Calculated properties

compound  space group  case  functional  remark  result  observed
orthorhombic bixbyite Mn$_2$O$_3$  -  -  RPBE  -  cell length a 9.563 Å; unit-cell edge length b 9.588 Å; cell length c 9.564 Å  a = 9.412, b = 9.418, c = 9.423 Å (diffraction, on the paper's own axes)
Ba2GdInSe5  Cmc21  -  r2SCAN  -  E$_f$ -1.9 eV per atom  -
γ-CuI  No. 216  geometry from r2SCAN plus rVV10 nonlocal correlation  B3LYP  -  calculated minimum vertical gap between the valence and conduction bands 3.01 eV  band gap = 3.1 eV (zincblende)
BaZnP$_2$O$_7$  No. 2  -  PBE0  of the electrons alone, at long wavelengths  real part of the refractive index 1.65; double refraction 0.0509  -
defect chalcopyrite CdGa2S4  I-4  -  PBE  -  cell length a 5.640 Å; cell length c 10.375 Å  a = 5.577, c = 10.08 Å (thiogallate)
Ba8Sn4S15  Pca21  -  HSE06+D3  -  E$_f$ -1.7 eV per atom  -
Ag$_7$PbP$_3$S$_{12}$  No. 14  using the r²SCAN-relaxed structure  CAM-B3LYP  -  calculated minimum vertical gap between the valence and conduction bands 5.42 eV  -
In4Te3  Pnnm  -  PBE+D3  -  volume 32 Å³/atom  volume = 31.62 Å³/atom (diffraction)
P$_2$Se$_5$  No. 14  -  r²SCAN+D3  -  volume 27 Å³/atom  volume = 26.97 Å³/atom (295 K, diffraction)
CsBi$_3$Se$_5$  No. 62  geometry from r2SCAN plus rVV10 nonlocal correlation  G0W0 from HSE06  -  calculated minimum vertical gap between the valence and conduction bands 1.89 eV  -
Au2HfAl  Fm-3m  -  vdW-DF2  -  volume 20 Å³/atom  -
Ca$_4$PrO(BO$_3$)$_3$  No. 8  -  BLYP  -  cell length a 8.271 Å; unit-cell edge length b 16.330 Å; cell length c 3.669 Å; interaxial angle β 101.38 deg  a = 8.135, b = 16.067, c = 3.602 Å (295 K, powder XRD, on the paper's own axes)
LaIr3  R-3m  -  r2SCAN  -  E$_{coh}$ 6.89 eV per atom  -
cubic BaF$_2$  -  -  PBE  -  cell length a 6.247 Å  a = 6.2 Å (cubic, 300 K)
BaMnO$_3$  No. 186  -  rev-vdW-DF2  -  μ$_{spin}$(Mn) 2.16 Bohr magnetons  BaMnO3 (hexagonal, P63/mmc): ordered moment = 3 μB (for Mn, 1.8 K)
α-Sn  No. 227  -  vdW-DF-cx  -  elastic stiffness constant C$_{33}$ 60.3 GPa; elastic stiffness constant C$_{44}$ 27.1 GPa; elastic stiffness constant C$_{66}$ 27.1 GPa  C44 = 32 GPa (inelastic neutron scattering data)
CsCl-type RuAl  -  -  revPBE+D3  -  volume 13 Å³/atom  volume = 13.39 Å³/atom (diffraction)
Pb$_7$O$_4$(BO$_3$)Br$_3$  No. 15  -  AM05  -  volume 22 Å³/atom  volume = 21.17 Å³/atom (293 K, diffraction)
FeB-type HfSi  Pnma  -  vdW-DF3-opt2  -  cell length a 6.869 Å; unit-cell edge length b 3.772 Å; cell length c 5.227 Å  a = 6.889, b = 3.772, c = 5.223 Å (diffraction, on the paper's own axes)
NH$_6$AsO$_4$  No. 122  -  r2SCAN  -  E$_f$ -0.9 eV per atom  formation enthalpy = -1052 kJ/mol (298 K)
C15 LaPt2  Fd-3m  -  optB88-vdW  -  total magnetic moment per atom 0.0 μ_B/atom  -
potassium red bronze (KMo$_3$O$_9$)  -  -  PBE  -  total magnetic moment per atom 0.0 μ_B/atom  -
BaNd$_2$CuO$_5$  No. 127  -  revPBE  -  electronic part of the relative permittivity (ε$_{el}$) 5.57  -
CrOCl  No. 59  -  LAK  -  E$_f$ -2.1 eV per atom  formation enthalpy = -566.47 kJ/mol (298 K)